Simulation summary

NbNiSi in F-43m, No. 216, -0.75% biaxial strain in the (111) plane by PBE -> electronic DOS in a window of about ±0.2 eV centered on the Fermi energy 0.950 states/eV per atom, mean Fermi speed 3.089 10⁵ m/s, elastic strain energy 1.526 meV atom⁻¹, avg. in-plane stress (+ = tension) -2.186 GPa
FeBr2 (iron(II) bromide) in P4_2/mnm, No. 136 by rev-vdW-DF2 (remark: not the ground state) -> volume per atom 24.3 Å^3/atom [experiment: FeBr2 (P-3m1): volume = 25.63 Å³/atom (293 K, diffraction)]
Cd2ZnTe3 in Cm, No. 8, Imm2 order by HSEsol -> calculated E_gap 1.67 eV
Ta3TiC4 in Cmmm, No. 65 by LAK -> volume per atom 11.1 Å^3/atom
InI3O9 in P63 by PW91 (remark: doubtful: it includes the strain energy of another functional's geometry) -> formation energy per atom -0.51 eV atom⁻¹
HfZr3O8 in Pmm2, No. 25, -0.8% biaxial strain in the (100) plane by PBE (remark: without LO-TO splitting) -> highest optical phonon frequency at Γ 680 cm^-1
In5Ga3N8 in P-4, No. 81 by GFN1-xTB (tight binding) -> stiffness matrix element C44 46.80 GPa
AlVAs2I2 in Cm, No. 8, -3% uniaxial strain along [010] by PBE+D3(BJ) -> volume per atom 25.3 Å^3/atom
In3Ga5Te3Se5 in P3m1, +1.5% biaxial strain in the (0001) plane by PET-OMat-S+D3(BJ) (machine-learned potential) -> elastic strain energy 3.246 meV atom⁻¹, avg. in-plane stress (+ = tension) 1.194 GPa
CoAl3 in P4/mmm, No. 123, +2.4% uniaxial strain along [100], other dimensions held by PET-OMat-S (machine-learned potential) -> min. optical phonon freq. at Γ (imag. as negative) 29.28 cm^-1
GaN (gallium nitride) by GW (G0W0 from PBE) -> calculated lowest direct bandgap 2.914 eV [experiment: band gap = 3.45 eV (wurtzite, 298 K)]
WMo3O8 in Cmmm, No. 65 by PBEsol -> calculated E_gap 0.00 eV